GGA-PBE predicts that CuPO2 (P4mm) has a ΔEf of -0.4 eV per atom.
rSCAN predicts that VTaGe2Si2 (#8) (remark: doubtful: it includes the strain energy of another functional's geometry) has a ΔEf of -0.2 eV per atom.
SevenNet-0 (machine-learned potential) gives Al2GaInO6 (#146) a ΔEf of -2.3 eV per atom.
r2SCAN meta-GGA predicts that RhNi2 (P-3m1) (remark: doubtful: it includes the strain energy of another functional's geometry) has a ΔEf of 0.1 eV per atom.
DFT-LDA predicts that manganese phosphorus trisulfide (#12) (remark: doubtful: it includes the strain energy of another functional's geometry) has a ΔEf of -0.4 eV per atom.
GGA-PBE predicts that Ga3As2Sb (#156) has a ΔEf of -0.3 eV per atom.
PBE+D3(BJ) gives NbSnS2Se2 (#156) a ΔEf of -0.7 eV per atom.
SevenNet-0 (machine-learned potential) gives YTaO4 (P21/c) a ΔEf of -3.3 eV per atom. Measurements on YTaO4 (M' monoclinic, P2/c) find a formation enthalpy of -2067 kJ/mol (powder, 298 K, oxide melt solution calorimetry with literature oxide enthalpies).
r2SCAN meta-GGA gives cobalt digermanide (#64) a ΔEf of 0.0 eV per atom.
GGA-PBE gives Ta3VP4 (#25) a ΔEf of -0.9 eV per atom.
MACE-MPA-0 (machine-learned potential) gives L12 PtNi3 a ΔEf of -0.1 eV per atom.
GGA-PBEsol predicts that Ni3PtGe4 (#6) (remark: doubtful: it includes the strain energy of another functional's geometry) has a ΔEf of -0.4 eV per atom.
GGA-PBE gives magnesium metastannate (#160) a ΔEf of -1.7 eV per atom.
WC gives AuAg3In2 (P-6m2) (remark: doubtful: it includes the strain energy of another functional's geometry) a ΔEf of -0.1 eV per atom.
DFT-LDA predicts that SiO2 (P6222) (remark: doubtful: it includes the strain energy of another functional's geometry) has a ΔEf of -3.0 eV per atom. Experimentally, SiO2 (alpha quartz, P3121) has a formation enthalpy of -910.7 kJ/mol (single crystal, 298.15 K).
PET-MAD-S 1.6 (machine-learned potential) predicts that Pb2GeSi (C222) has a ΔEf of 0.5 eV per atom.
MACE-MPA-0 (machine-learned potential) predicts that NiTaGe (#129) has a ΔEf of -0.2 eV per atom.
GGA-PBE gives BaMgS2O7 (Ama2) a ΔEf of -1.7 eV per atom.
GGA-PBE predicts that Bi2AlGa (#156) (remark: doubtful: it includes the strain energy of another functional's geometry) has a ΔEf of 0.1 eV per atom.
GGA-PBE gives AgSbZr2O6 (#123) a ΔEf of -2.1 eV per atom.
MACE-MPA-0 (machine-learned potential) gives Mg3ZnS4 (P-6m2) a ΔEf of -1.2 eV per atom.
r2SCAN meta-GGA gives Hf2Ta3C5 (#139) a ΔEf of -0.9 eV per atom.
GGA-PBEsol gives Si6O (#163) a ΔEf of 0.1 eV per atom.
MACE-MPA-0 (machine-learned potential) predicts that Pb4Pt (#68) has a ΔEf of -0.1 eV per atom.